{"formula": "B1 Fe1 N2", "sg": "P-6m2, no. 187", "xc": "LDA", "minimum optical phonon frequency ω_min at the Γ point (imaginary modes negative) [cm⁻¹]": -429.7}
{"formula": "Ge2 Sc2 Te5", "sg": "P-3m1, no. 164", "case": "under uniaxial strain of -0.75% in the [0001] direction", "xc": "rev-vdW-DF2", "E_strain [meV/atom]": 0.265, "uniaxial stress σ (positive in tension) [GPa]": -0.364}
{"formula": "W3ReS2Se6", "sg": "Pm", "case": "+1.5% biaxial strain in the (001) plane, other dimensions held", "xc": "PBE+D3(BJ)", "mean NN distance [Å]": 2.490, "shortest S nearest-neighbour distance [Å]": 2.425, "longest center-to-vertex distance in the S coordination polyhedron [Å]": 2.430}
{"formula": "LuYCo4", "sg": "F-43m", "case": "+1% uniaxial strain along [110]", "xc": "PBE", "magnetization M [Bohr magnetons per atom]": 0.62}
{"formula": "ZrCu2Cd", "sg": "Fm-3m", "xc": "PBE", "bulk modulus K [GPa]": 115}
{"formula": "S1 Se2 V2", "sg": "P-3m1, no. 164", "case": "at 1 gigapascals", "xc": "rSCAN", "magnetization M [Bohr magnetons per atom]": 0.80}
{"formula": "Mn1 Ru4", "sg": "R-3m, no. 166", "xc": "MACE-MPA-0 (machine-learned potential)", "minimum optical phonon frequency ω_min at the Γ point (imaginary modes negative) [cm⁻¹]": 81.73}
{"formula": "N5 Nb2 Ta2 V1", "sg": "Imm2, no. 44", "case": "at 6 gigapascals", "xc": "LDA", "DOS within ~0.2 eV of EF [states/eV per atom]": 0.431}
{"formula": "Nb1 O5 P1", "sg": "C2/c, no. 15", "lab value": "Nb1 O5 P1 (P4/n): volume 11.97 Å³/atom (diffraction)", "xc": "r2SCAN", "cell volume per atom [Å³/atom]": 12.7}
{"formula": "HfTiSi4", "sg": "Amm2", "xc": "LDA", "DOS within ~0.2 eV of EF [states/eV per atom]": 0.225}
{"formula": "Mg1 Pb1 Se1 Te1", "sg": "P3m1, no. 156", "xc": "LDA", "formation energy per atom [eV per atom]": -0.59}
{"formula": "ordered Sn0.25Si0.25Ge0.5", "sg": "P-4m2, no. 115", "case": "under uniaxial strain of +1.2% in the [001] direction", "xc": "r2SCAN", "remark": "without LO-TO splitting", "highest-frequency Γ mode without LO–TO splitting [cm⁻¹]": 382}
{"formula": "La1 O3 Y1", "sg": "P3m1, no. 156", "case": "(0001) biaxial strain, ε = +2.4%", "xc": "PW91", "remark": "doubtful", "harmonic mean of the directional hole effective masses [mₑ]": 1.270}
{"formula": "C5 Nb2 Si3", "sg": "R3m, no. 160", "case": "under uniaxial strain of -2% in the [0001] direction", "xc": "PBEsol", "unit cell dimension a [Å]": 3.186, "c lattice constant [Å]": 39.80, "crystallographic density Dx [g/cm^3]": 4.699, "mean NN distance [Å]": 1.928, "shortest C nearest-neighbour distance [Å]": 1.888, "longest center-to-vertex distance in the C coordination polyhedron [Å]": 2.128}
{"formula": "cubic CaTiO3", "sg": "Pm-3m, no. 221", "lab value": "CaTiO3 (Pnma): band gap 3.5 eV (powder)", "xc": "PBE", "calculated Eg [eV]": 1.86}
{"formula": "Mo1 Nb1", "sg": "Cmmm, no. 65", "xc": "r2SCAN", "cell volume per atom [Å³/atom]": 16.7}